Simulation summary

| Compound | Symmetry | Method | V/N [Å³ per atom] | experimental value |
|---|---|---|---|---|
| defect stannite HgIn2Te4 | - | r2SCANh | 36 | HgIn2Te4 (I-4): volume = 33.81 Å³/atom (diffraction) |
| tetragonal KN3 | I4/mcm | DFT (r2SCAN) | 16 | volume = 16.62 Å³/atom (diffraction) |
| α-BiB3O6 | - | BEEF-vdW | 12 | volume = 11.13 Å³/atom (diffraction) |
| alpha-Co2Si | - | PET-OMATPES (a learned potential that was trained on r2SCAN), at its own relaxed structure and not DFT's | 10 | volume = 10.89 Å³/atom (diffraction) |
| orthorhombic PtSi | Pnma | SCAN | 15 | volume = 14.79 Å³/atom (diffraction) |
| C15 HfCo2 | Fd-3m | r2SCAN+D4 | 14 | volume = 13.68 Å³/atom (diffraction) |
| chalcopyrite CdGeAs2 | I-42d | OFR2 | 25 | - |
| beta-K3AlF6 | - | BLYP | 16 | - |
| LuSi | Cmcm | DFT-PBEsol | 19 | - |
| LaNi12B6 | Cmc21 | B3LYP | 11 | volume = 10.37 Å³/atom (diffraction) |
| kagome Fe3Sn2 | R-3m | r2SCAN0 | 17 | - |
| B2 CsAu | - | hybrid DFT (HSE06) | 42 | volume = 38.71 Å³/atom (diffraction) |